First-principles data

At the r2SCAN level, Zn₂RhTi in P2₁/m shows an unscreened Drude ħω_p of 3.66 eV, a lowest bare plasma energy over all polarisations of 3.03 eV, an energy of the lowest-lying plasmon of 14.61 eV, a total solar absorptance of an opaque surface of 43 %, a visible light transmittance of a 10 nm film of 26 % and a hyperbolic window width of 0.00 eV.
At the r2SCAN level, ZrAs₂ in Pnma shows an unscreened Drude ħω_p of 1.84 eV, a lowest bare plasma energy over all polarisations of 1.18 eV, an energy of the lowest-lying plasmon of 18.87 eV, a total solar absorptance of an opaque surface of 48 %, a visible light transmittance of a 10 nm film of 19 % and a hyperbolic window width of 0.00 eV.
According to r2SCAN, Au₂Pd₁₅La₂ in R3̄m has an unscreened Drude ħω_p of 2.94 eV, a lowest bare plasma energy over all polarisations of 2.73 eV, an energy of the lowest-lying plasmon of 8.50 eV, a localized surface plasmon resonance quality factor −ε_1/ε_2 at 633 nm of 0.14, a total solar absorptance of an opaque surface of 38 % and a visible light transmittance of a 10 nm film of 24 %.
According to r²SCAN+rVV10, Zr3Te2 in I4/mmm has an unscreened Drude ħω_p of 2.97 eV, a lowest bare plasma energy over all polarisations of 1.16 eV, an energy of the lowest-lying plasmon of 17.49 eV, a total solar absorptance of an opaque surface of 59 %, a visible light transmittance of a 10 nm film of 35 % and a hyperbolic window width of 0.00 eV.
At the r2SCAN level, InRuNiSc in Pmmm shows an unscreened Drude ħω_p of 2.88 eV, a lowest bare plasma energy over all polarisations of 2.51 eV, an energy of the lowest-lying plasmon of 13.22 eV, a localized surface plasmon resonance quality factor −ε_1/ε_2 at 633 nm of 0.09, a total solar absorptance of an opaque surface of 44 % and a visible light transmittance of a 10 nm film of 28 %.
At the r²SCAN+U level, Ni₄Ag₃YO₁₂ in Im3̄ shows an unscreened Drude ħω_p of 2.65 eV, a total solar absorptance of an opaque surface of 64 %, a visible light transmittance of a 10 nm film of 49 % and an interband ε_2 averaged over 800–2500 nm of 11.
According to r2SCAN, In₂AgTi in P4/mmm has an unscreened Drude ħω_p of 3.23 eV, a lowest bare plasma energy over all polarisations of 3.16 eV, an energy of the lowest-lying plasmon of 12.64 eV, a total solar absorptance of an opaque surface of 45 %, a visible light transmittance of a 10 nm film of 18 % and a hyperbolic window width of 0.00 eV.
According to r2SCAN, Y3Mg3RhCuAu in P-6 has an unscreened Drude ħω_p of 3.44 eV, a lowest bare plasma energy over all polarisations of 2.69 eV, a localized surface plasmon resonance quality factor −ε_1/ε_2 at 633 nm of 0.45, a total solar absorptance of an opaque surface of 35 %, a visible light transmittance of a 10 nm film of 29 % and an interband ε_2 averaged over 800–2500 nm of 41.
At the r2SCAN level, CoTa₄As in P4/mcc shows an unscreened Drude ħω_p of 2.09 eV, a lowest bare plasma energy over all polarisations of 1.92 eV, an energy of the lowest-lying plasmon of 21.25 eV, a total solar absorptance of an opaque surface of 43 %, a visible light transmittance of a 10 nm film of 16 % and a hyperbolic window width of 0.00 eV.
At the r2SCAN level, IrCaP in Pmc2₁ shows an unscreened Drude ħω_p of 3.09 eV, a lowest bare plasma energy over all polarisations of 1.78 eV, an energy of the lowest-lying plasmon of 17.20 eV, a total solar absorptance of an opaque surface of 55 %, a visible light transmittance of a 10 nm film of 39 % and a hyperbolic window width of 0.20 eV.
At the r2SCAN level, Mn₂PuSi₂ in I4/mmm shows an unscreened Drude ħω_p of 1.52 eV, an energy of the lowest-lying plasmon of 16.25 eV, a total solar absorptance of an opaque surface of 48 %, a visible light transmittance of a 10 nm film of 23 % and an interband ε_2 averaged over 800–2500 nm of 29.
At the r2SCAN level, B20 MnSi in P213 shows an unscreened Drude ħω_p of 2.86 eV, an energy of the lowest-lying plasmon of 21.51 eV, a total solar absorptance of an opaque surface of 50 %, a visible light transmittance of a 10 nm film of 24 % and an interband ε_2 averaged over 800–2500 nm of 31. When MnSi (P213) is measured, the plasma energy is 2.32 eV (generalised Drude fit to infrared conductivity).
At the r2SCAN level, Zn₇Pd₂Ca₃ in R3̄m shows an unscreened Drude ħω_p of 4.12 eV, a lowest bare plasma energy over all polarisations of 3.98 eV, an energy of the lowest-lying plasmon of 11.21 eV, a localized surface plasmon resonance quality factor −ε_1/ε_2 at 633 nm of 1.5, a total solar absorptance of an opaque surface of 25 % and a visible light transmittance of a 10 nm film of 38 %.
According to r2SCAN, BiSc₄AsSe₂ in P2/m has an unscreened Drude ħω_p of 3.68 eV, a lowest bare plasma energy over all polarisations of 3.04 eV, an energy of the lowest-lying plasmon of 17.34 eV, a total solar absorptance of an opaque surface of 59 %, a visible light transmittance of a 10 nm film of 43 % and a hyperbolic window width of 0.02 eV.
At the r2SCAN level, Zn₉Ni₆YCa₂ in P6/mmm shows an unscreened Drude ħω_p of 4.36 eV, a lowest bare plasma energy over all polarisations of 3.37 eV, an energy of the lowest-lying plasmon of 12.56 eV, a localized surface plasmon resonance quality factor −ε_1/ε_2 at 633 nm of 0.35, a total solar absorptance of an opaque surface of 35 % and a visible light transmittance of a 10 nm film of 30 %.
At the r²SCAN+rVV10 level, La₄SbPTe₂ in P2/m shows an unscreened Drude ħω_p of 3.27 eV, a lowest bare plasma energy over all polarisations of 3.08 eV, an energy of the lowest-lying plasmon of 1.32 eV, an optical transparency window width ΔE above the plasmon of 0.00 eV, a total solar absorptance of an opaque surface of 64 % and a visible light transmittance of a 10 nm film of 55 %.